When trigonal NaGeBiTe3 (space group P3m1, trigonal) is calculated with DD-r2SCANH, the computed minimum vertical band gap is 1.470 eV.
We ran optB88-vdW on monoclinic C6H6O4 (space group P21, monoclinic) (under 4 GPa) and found that its computed minimum vertical band gap is 3.088 eV.
When ilmenite-type ZnTiO3 (space group R-3) (-1% uniaxial strain along [0001]) is calculated with HSE, the computed minimum vertical band gap is 4.871 eV, the hole effective mass (harmonic mean over directions) is 1.355 m_e, the energy relative to the unstrained structure is 0.774 meV/atom and the applied uniaxial stress (σ > 0 for tension) is -2.308 GPa. In experiments on unstrained ZnTiO3 (R-3), the band gap is 3.06 eV.
We ran r²SCAN on trigonal GeZnSi2O6 (space group P3m1, trigonal) and found that its computed minimum vertical band gap is 1.686 eV.
We ran vdW-DF2 on monoclinic Sn2Be2P3Sb (space group C2, monoclinic) (with the lattice vectors of Be2Sn2P3As) and found that its computed minimum vertical band gap is 0.433 eV.
We ran MS1 on monoclinic C6H2F4O2 (space group P21/c, monoclinic) (ε_biax = +2% in the (010) plane) and found that its computed minimum vertical band gap is 3.501 eV.
We ran DD-RSH-CAM on hexagonal CuLaSe2 (space group P63/mmc, hexagonal) and found that its computed minimum vertical band gap is 3.890 eV and its median of the optical transition energies is 7.167 eV.
When monoclinic HgCs2Po2 (space group C2/m, monoclinic) is calculated with AM05, the computed minimum vertical band gap is 1.150 eV.
We ran HSE on Cs2LiInCl6 (space group Fm-3m) and found that its computed minimum vertical band gap is 4.308 eV.
When monoclinic sodium octafluorotantalate (Na3TaF8) (space group C2/c, monoclinic) (ε_biax = -2% in the (100) plane) is calculated with DFT-LDA, the computed minimum vertical band gap is 4.907 eV.
When Xe (space group P63/mmc) (-2.4% biaxial strain in the (0001) plane) is calculated with r2SCAN+D3(BJ), the computed minimum vertical band gap is 6.919 eV. As measured, unstrained Xe (Fm-3m) has an optical gap of 8.37 eV (n=1 exciton in vacuum-ultraviolet absorption).
When tetragonal In5LiS4Se4 (space group P-42m, tetragonal) is calculated with GLLB-SC, the computed minimum vertical band gap is 2.395 eV.
When TiP2O6F2 (space group P-3) (at 1 GPa) is calculated with rev-vdW-DF2, the computed minimum vertical band gap is 3.197 eV.
When monoclinic Pb3GeO8 (space group P2, monoclinic) (ε_biax = -1.5% in the (001) plane) is calculated with HSE, the computed minimum vertical band gap is 0.737 eV.
When triclinic C5H10N10O2 (space group P-1, triclinic) (under 1 GPa) is calculated with DD-RSH-CAM, the computed minimum vertical band gap is 7.031 eV.
We ran HSE on orthorhombic cesium monouranate (Cs2UO4) (space group Cmmm, orthorhombic) (uniaxially strained by +1% along [100]) and found that its computed minimum vertical band gap is 4.023 eV, its energy relative to the unstrained structure is 0.176 meV/atom and its applied uniaxial stress (σ > 0 for tension) is 0.173 GPa.